First-principles data

chalcopyrite copper gallium diselenide (space group I-42d), -1% axial strain in the [110] direction
functional: MACE-MPA-0 (machine-learned potential)
lowest ω_opt(Γ) (< 0 if imaginary): 64.25 cm-1

Na2Be3S4 (space group P-6m2), under biaxial strain of -1.2% in the (0001) plane
functional: PBEsol
remark: without LO-TO splitting
highest phonon wavenumber at q = 0 (without LO–TO splitting): 755 cm-1

Zn3SSe2 (space group P3m1), +1% [1-100] uniaxial strain, lateral dimensions fixed
functional: PBEsol
remark: doubtful
average high-frequency dielectric constant: 7.002
long-wavelength index of refraction (isotropic average): 2.646

FeNbTe3 (space group P21/m), ISPIN = 1
functional: vdW-DF-cx
remark: doubtful: it includes the strain energy of another functional's geometry
E − EFM (reference started ferromagnetic): 216.5 meV per Fe atom

BiBa2NbO6 (space group P4/mmm)
functional: PBEsol
density: 7.135 g/cc
average nearest-neighbor distance: 2.246 angstrom
a: 4.279 angstrom
lattice constant c: 8.547 angstrom
average distance from the Bi site to its 6 nearest neighbors: 2.213 angstrom

wurtzite boron arsenide
functional: r2SCAN
atomic volume: 13.7 Å^3/atom
expt.: BAs (F-43m): volume 13.63 Å³/atom (diffraction)

tetragonal BaCu2S2
functional: GW (G0W0 from PBE)
theoretical smallest direct gap: 0.804 eV
expt.: BaCu2S2 (α, Pnma): band gap 2.3 eV

3R-molybdenum diselenide (space group R3m), biaxially strained by -3% in the (0001) plane, cell otherwise fixed
functional: LDA
remark: without LO-TO splitting
highest phonon wavenumber at q = 0 (without LO–TO splitting): 360 cm-1
expt.: MoSe2 (2H, P63/mmc): highest zone-centre phonon 353 cm⁻¹ (few layers, film, 2 layers, 300 K, confocal Raman)